DFT results

* In3AlAs4 in Pmm2: r2SCANh V/N 26.7 Å^3/atom
* BaIrSiO$_6$ in P312: PBEsol (remark: doubtful) V/N 13.7 Å^3/atom
* FrNa2AsS4 in I-42m, +1.5% biaxial strain in the (100) plane: PBEsol V/N 28.9 Å^3/atom
* SnSi$_4$O$_9$ in C2: PBEsol V/N 11.1 Å^3/atom
* Ti$_2$WCu in P4/mmm: r2SCAN V/N 15.2 Å^3/atom
* Ca$_{10}$CuAg in I4/mmm, biaxially strained by +2.4% in the (110) plane: PBEsol V/N 35.3 Å^3/atom
* Cs$_2$MoO$_2$S$_2$ in C2/c, biaxially strained by -1.2% in the (001) plane: r2SCAN V/N 28.6 Å^3/atom
* IrRhZnAl in F$\bar{4}$3m, biaxially strained by -1.6% in the (110) plane: r2SCAN V/N 13.1 Å^3/atom
* BeZn$_3$SeTe$_3$ in Pmm2: HSE06 V/N 25.7 Å^3/atom
* lithia in Fm$\bar{3}$m, +4.5% uniaxial deformation along [111]: rigid-ion Morse (force field) V/N 8.4 Å^3/atom; vs measured: unstrained Li2O (Fm-3m): volume 8.18 Å³/atom (diffraction)
* KNaMgZnP$_2$ in Pmm2: mBEEF V/N 22.3 Å^3/atom
* Ta$_2$V$_2$AlSn in C2/m: PBEsol V/N 16.1 Å^3/atom
* WMo$_2$ in Cmme: PET-OMat-S (machine-learned potential) V/N 15.9 Å^3/atom
* TaTiMn in Imma: PBEsol (remark: doubtful: it relaxed to a cell whose proportions differ from the given one's by over 8%) V/N 14.5 Å^3/atom
* Cs$_2$RbRhCl$_6$ in Fm$\bar{3}$m: WC V/N 30.6 Å^3/atom
* germanium diphosphide in Pa$\bar{3}$: MACE-MPA-0 (machine-learned potential) V/N 18.1 Å^3/atom
* Al2SbBi in I-42d: PBEsol V/N 30.5 Å^3/atom
* SnSi$_5$ in P3m1: r2SCAN V/N 22.4 Å^3/atom
* HfTa$_2$O$_7$ in Pa$\bar{3}$: PET-OMAD-S+D3(BJ) (machine-learned potential) V/N 19.1 Å^3/atom
* CaMgIn in P4/nmm, at 2 GPa: PET-OMat-S (machine-learned potential) V/N 26.8 Å^3/atom
* Na$_2$RuO$_2$Cl$_4$ in I4/mmm: r2SCAN V/N 20.0 Å^3/atom
* InAl$_4$Sb$_5$ in I$\bar{4}$: MACE-MPA-0 (machine-learned potential) V/N 31.0 Å^3/atom
* La2Te2S in R-3m: rVV10 V/N 35.8 Å^3/atom
* In$_4$NP$_3$ in P3m1: HSEsol V/N 22.4 Å^3/atom
* Ba2Bi2O2Te2S in C2/m: PBEsol V/N 27.4 Å^3/atom
* Bi2Ti4O11 in C2/m: PET-OMAD-S (machine-learned potential) V/N 12.1 Å^3/atom; vs measured: volume 12.24 Å³/atom (diffraction)
* Ge3Si5 in R3m, +1.6% uniaxial strain along [0001]: Tersoff (force field) V/N 21.2 Å^3/atom
* Sr$_2$CaPbS$_4$ in P2/m: mBEEF V/N 26.8 Å^3/atom
* inverse perovskite Sc$_3$InN: r2SCAN V/N 17.7 Å^3/atom; vs measured: volume 17.60 Å³/atom (diffraction)
* Zr3S5Te in P3m1, at 3 GPa: optPBE-vdW V/N 22.9 Å^3/atom
* In2Ga4PAs5 in Pmm2, -3.6% uniaxial strain along [001]: SevenNet-l3i5+D3(BJ) (machine-learned potential) V/N 23.9 Å^3/atom
* K2TiH6 in P-62m: PET-OMat-S+D3(BJ) (machine-learned potential) V/N 11.1 Å^3/atom